According to r²SCAN+rVV10, InAl3As2Sb2 in R3m, #160 (at the lattice parameters of InAl3P2Sb2) has a calculated smallest direct gap of 1.015 eV.
At the DFT (r2SCAN) level, Mg3BN3 in P4/mmm (at 12 GPa) shows a calculated smallest direct gap of 0.771 eV.
According to DFT (PBEsol), BaMg2SeS2 in Immm, #71 (-1.5% uniaxial deformation along [001]) has a calculated smallest direct gap of 1.734 eV.
According to r²SCAN50, LuGaSe2 in R-3m, #166 has a calculated smallest direct gap of 3.991 eV.
At the DFT (LDA) level, AgCd2AlTe4 in I-42m, #121 (under 3 GPa pressure) shows a calculated smallest direct gap of 0.861 eV.
At the DD-RSH-CAM level, orthorhombic silicon disulfide in Ibam, #72 (-1% uniaxial deformation along [100]) shows a calculated smallest direct gap of 5.559 eV.
At the optB88-vdW level, InAl2BN4 in P-42m, #111 (+2% biaxial strain parallel to (001)) shows a calculated smallest direct gap of 1.806 eV.
Measurements on Ba3V2O8 (R-3m) find an optical gap of 4.0 eV (rhombohedral, fundamental absorption boundary, optical absorption). According to DFT (PBEsol), gurimite (barium orthovanadate) has a calculated smallest direct gap of 3.928 eV.
At the QSGW level, ZnHfN2 in P3m1 (at 5 GPa) shows a calculated smallest direct gap of 4.051 eV.
According to hybrid DFT (HSE06), rhombohedral potassium niobate in R3m, #160 (+0.5% uniaxial deformation along [1-100]) (remark: doubtful: the cells may differ in a second way, such as a distortion that only some of them made, so their differences needn't come from the stated change) has a calculated smallest direct gap of 4.643 eV.
According to hybrid DFT (HSE06), Ga2Al2Te3S3 in Cm has a calculated smallest direct gap of 1.734 eV.
At the hybrid DFT (HSE06) level, Pb2ZnS3 in Immm (on the lattice of Pb2CdS3) shows a calculated smallest direct gap of 1.668 eV.
At the DFT (LDA) level, In2Si2O7 (indium disilicate) in P2_1/c, #14 shows a calculated smallest direct gap of 2.856 eV.
At the r²SCAN+D4 level, Li6PO5Br in F-43m, #216 (at the lattice parameters of Li6PO5Cl) shows a calculated smallest direct gap of 6.380 eV.
At the DD-r²SCANH level, Al2PAs in P3m1, #156 (+1.5% uniaxial deformation along [0001]) shows a calculated smallest direct gap of 3.109 eV.
According to HSE12s, SrCd2O3 in Cmmm, #65 has a calculated smallest direct gap of 2.467 eV.
In the lab, CuSbS2 (Pnma) at ambient pressure shows a smallest direct gap of 1.6 eV (300 K, optical absorption). At the hybrid DFT (HSE06) level, chalcostibite copper antimony disulfide (under 6 GPa pressure) shows a calculated smallest direct gap of 1.891 eV.
As measured, SnO2 (tetragonal, P42/mnm) has a band gap of 3.6 eV. At the HSE12 level, SnO2 in Pbca shows a calculated smallest direct gap of 3.619 eV.
According to hybrid DFT (HSE06), SrNbOsGa in F-43m, #216 has a calculated smallest direct gap of 1.104 eV.
Measurements on unstrained LaGaO3 (orthorhombic perovskite, Pnma) find a band gap of 4.4 eV. At the hybrid DFT (HSE06) level, rhombohedral LaGaO3 in R-3c (-3% uniaxial strain along [0001], other dimensions held) shows a calculated smallest direct gap of 5.795 eV.
At the DD-r²SCANH level, CdHgZn2Se4 in P-42m shows a calculated smallest direct gap of 1.508 eV.
When MgSiP2 (I-42d) is measured, the band gap is 2.34 eV (chalcopyrite, UV-vis-NIR transmittance). According to DD-PBE0+SOC, chalcopyrite magnesium silicon phosphide in I-42d, #122 has a calculated smallest direct gap of 2.017 eV.
According to DFT (PBEsol), AgAl3As2Te2 in P-4m2, #115 (-1.6% biaxial strain parallel to (100)) has a calculated smallest direct gap of 0.638 eV.
At the DFT (LDA) level, K4InI3Br2 in C2/m, #12 shows a calculated smallest direct gap of 2.640 eV.